Computed values

CaTi2O4-type ferrosoferric oxide; r²SCAN (remark: not the ground state); mean atomic volume: 9.8 Å³ per atom [experiment: Fe3O4 (Fd-3m): volume 10.60 Å³/atom (298 K, diffraction)]
HfNbO8Zr2 (No. 139); PBEsol; DOS within ~0.4 eV of EF: 0.388 states/eV per atom
Mn13Fe3 (Amm2); PBEsol+DMFT; calculated VBM–CBM gap: 0.00 eV
C4MoSi2Ti (No. 156); RPA@r2SCAN; enthalpy of formation: 0.13 eV/atom
NiW (No. 51); r²SCAN; mean atomic volume: 13.0 Å³ per atom
Au3Cu (No. 194); r²SCAN; enthalpy of formation: -0.02 eV/atom [experiment: Au3Cu (phase not stated): formation enthalpy -16.1 kJ/mol (298 K)]
Hg2MgTe4Zn (No. 160), ordered, space group R3m, 30% unlike pairs; mBEEF (remark: doubtful: it includes the strain energy of another functional's geometry); energy measured from that of the R3m ordering with an unlike-pair fraction of 40%: -0.701 meV/atom
GeSSe (No. 115); SOGGA11-X; calculated VBM–CBM gap: 2.75 eV
GaBN2 (P-6m2), at 1 GPa; rev-vdW-DF2; mean atomic volume: 12.3 Å³ per atom
BrF2Rb (No. 166); r²SCAN; directional harmonic mean hole mass ⟨1/mh*⟩⁻¹: 2.845 m_0; second-order elastic constant C11: 23.83 GPa; second-order elastic constant C12: 13.84 GPa; second-order elastic constant C13: 14.30 GPa; second-order elastic constant C33: 20.14 GPa
SSe7Sn3V (No. 156); HSE06+D3(BJ); highest spin moment of any atom: 1.344 μB
Cs2InH5 (P4/mmm); HSE06; effective mass of electrons: 0.42 m_0
Li8O8PbSn (No. 38), in the Li8SnGeO8 lattice; GW (G₀W₀@r2SCAN); calculated Eg^dir: 4.262 eV
niobium oxydiiodide (No. 12); MACE-MPA-0+D3(BJ) (machine-learned potential); enthalpy of formation: -1.56 eV/atom
Fe2Mn5Pt7 (No. 123); PBEsol (remark: not the ground state); second-order elastic constant C44: 99.34 GPa; highest spin moment of any atom: 3.859 μB
CH3N3O2S (No. 2), at 1 gigapascals; LDA; calculated Eg^dir: 4.080 eV
Bi2CaO6Ti (No. 146), at 4 gigapascals; PBEsol (remark: doubtful); effective mass of electrons: 1.23 m_0
SbSeSn2Te2 (No. 6); r2SCAN+rVV10; average Sn-site bond length (first coordination sphere): 2.971 Å
AlBN2 (No. 51); rev-vdW-DF2; effective mass of electrons: 0.50 m_0
GeZn8 (No. 139); PET-MAD-S 1.6 (machine-learned potential); enthalpy of formation: 0.07 eV/atom
HfLa2MgO6 (No. 148); TM; enthalpy of formation: -3.49 eV/atom
CH8N4O4Te (No. 2), (100)-plane biaxial strain: +2%, cell clamped out of plane; HSE06+D3(BJ); calculated VBM–CBM gap: 4.58 eV
CaF6Mo (No. 225); r²SCAN; net magnetic moment μ: 0.25 Bohr magnetons per atom
Mg3HgZn2S6 (P1), P1 order with 47% unlike pairs; GW (G₀W₀@r2SCAN); calculated VBM–CBM gap: 3.50 eV